Simulation summary

crystal; symmetry; case; theory; remark; result; experimental value
AlSe; P6₃/mmc; -; r²SCAN+rVV10; -; volume per atom 25.0 Å^3/atom; -
Cd2Ge2As3P; C2; -; a search for surface states (r²SCAN); may differ on a face or cut of like energy; calculated surface electronic gap from a semilocal exchange-correlation functional 0.37 eV; -
Fe₃Ir₁₃; Amm2; -; r²SCAN, from the Fermi surface; -; mean plasma frequency 3.24 eV; -
In3GaSb4; P-43m; -; r²SCAN+rVV10; -; volume per atom 33.0 Å^3/atom; -
Sr₂HoBiO₆; P2₁/c; -; DFT (r2SCAN); -; volume per atom 14.7 Å^3/atom; -
La₂Al₃Si; P6/mmm; -; DFT (r2SCAN); -; net magnetic moment μ 0.00 Bohr magnetons per atom; -
GdFeNi4; P-6m2; (10-10) surface; DFT (r2SCAN); -; r2SCAN molecular adsorption energy of NH₃ -0.83 eV; -
GdIr₃B₂; P6/mmm; -; DFT (r2SCAN); the magnetic order is undecided; abs(P(E_F)) 14 %; -
Ga(NO₂)(NO₃)₄; I4̄; -; HSE06+D3; -; formation energy from the elements -0.38 eV per atom; -
CaCu₂SiSe₂S₂; C2; -; DFT (r2SCAN); -; "modulus of rigidity (G) 15 GPa; E 42 GPa"; -
Tb4Zn5Ge6; Cmc21; -; DFT (r2SCAN); -; "density ρ 7.61 g/cm3; energy above the convex hull of competing phases 97 meV atom⁻¹; density of states at the Fermi level 0.23 per eV per atom"; -
Sc₅HfC₄; C2/m; (401) face; r²SCAN+rVV10; -; surface energy 1.71 J/m^2; -
Y₃Se₂; R3̄m; -; DFT (r2SCAN); -; "largest atomic magnetic moment 0.18 μ_B; spontaneous magnetization 0.07 T; abs(P(E_F)) 41 %"; -
Cu₂ZnSiTeS₃; P1; -; HSE06+D3; -; calculated VBM–CBM gap 2.43 eV; -
Bi2Ga4O9; Pbam; gap: HSE06; the Bethe-Salpeter equation (on r²SCAN's bands); -; "BSE-calculated electron–hole binding energy of the lowest-lying spin-singlet exciton 0.427 eV; first bright exciton energy above S_1 86 meV; splitting between the lowest singlet and the first non-dark singlet 86 meV; total oscillator strength per unit volume of the lowest-energy bright exciton 0.30 per nm³; oscillator strength f of the lowest-energy bright exciton, maximized over light polarization 0.9 per nm³; exciton singlet–triplet splitting 227.4 meV"; -
Sr₂Cu₃Ge₅; Ibam; (101) face; the study of adsorption in HSE06+D4 (starting from r²SCAN's structures); -; "hydrogen adsorption energy E_ads at the HSE06-D4 level -0.40 eV; CO adsorption energy (HSE06+D4) -0.84 eV; hydrogen adsorption energy minus CO adsorption energy from HSE06 with the D4 dispersion correction 0.45 eV"; -
Y2Zr2N3; C2/m; interstitial N; DFT (r2SCAN); -; "E_b of one added N atom 3.42 eV; ΔV_rel(N_i) -4.9 Å3; N-induced change in net cell magnetic moment (one atom added) 0.00 μ_B"; -
LaAu₄; I4/mmm; (110) face, slab: large; RPBE; -; "RPBE ΔE_ads(*H) 0.238 eV; E_ads of CO (RPBE) -0.28 eV; ΔE_H* − ΔE_CO* from RPBE 0.52 eV"; -
Hf₇TiSn₈F₄₈; Fm3̄m; element: F; GIPAW in r²SCAN-L, on the structure from r²SCAN0; -; "average ¹⁹F isotropic chemical shift δ_iso -11 ppm; max. ¹⁹F chemical shielding span (σ_33 − σ_11) 508 ppm"; -
Sc₅SiSe₄; I4/m; -; r²SCAN+rVV10; -; "modulus of rigidity (G) 54 GPa; E 133 GPa"; -
TlAlTe2; I4/mcm; (110) surface; band alignment in G0W0 (on r²SCAN's bands); about 1.1 eV more on a face of like energy; "G0W0 ionization potential of the most stable surface 5.28 eV; E_vac − E_CBM (G_0W_0) 3.86 eV"; -
BaPt₂S₃; P4₁2₁2; -; hybrid DFT (HSE06); -; calculated VBM–CBM gap 2.06 eV; -
WMo; Fd3̄m; -; DFT (r2SCAN); -; "modulus of rigidity (G) 145 GPa; E 375 GPa"; -
LaMgHg; P6̄2m; -; r²SCAN+rVV10; -; "elongation of the equilibrium crystal habit 1.03; Wulff shape flatness 1; area fraction of the dominant facet family in the Wulff shape 39 %; area-weighted mean surface energy from the Wulff construction 1.074 J/m^2; 5 nm particle formation energy -0.266 eV per atom; sphericity of the equilibrium crystal shape 0.97"; -
MgTiNi; P4/nmm; (001) surface; DFT (r2SCAN); on (001), N next to Mg, H to Ni; NH₃ dissociated-state energy with the fragments next to each other (r2SCAN meta-GGA) -1.24 eV; -
MoSeS; Pnma; -; hybrid DFT (HSE06); -; "calculated E_g^dir 1.91 eV; calculated band gap with SOC 1.47 eV"; MoSeS (P3m1): optical gap 1.78 eV (film, 1 layer, 0 K, photoluminescence of the neutral exciton)
BePbP₂; I4̄2d; -; r²SCAN+rVV10; -; formation energy from the elements -0.09 eV per atom; -
Ti₅Al₂Sn; I4/mmm; -; DFT (PBEsol); -; K_0 122 GPa; -
NiAs-type ScTe; P6₃/mmc; -; DFT (r2SCAN); -; volume per atom 25.7 Å^3/atom; -
Ba3VO6; Cmc21; -; r²SCAN+U; -; "density ρ 4.69 g/cm3; energy above the convex hull of competing phases 99 meV atom⁻¹"; -
TiSiO₄; F4̄3m; (210) face; DFT (r2SCAN); may be polar; surface energy 1.48 J/m^2; -
CoAl₃; C2/m; hydrogen interstitial; DFT (r2SCAN); -; "E_b of one added H atom -0.23 eV; ΔV_rel(H_i) 1.8 Å3; H-induced change in net cell magnetic moment (one atom added) 0.00 μ_B"; -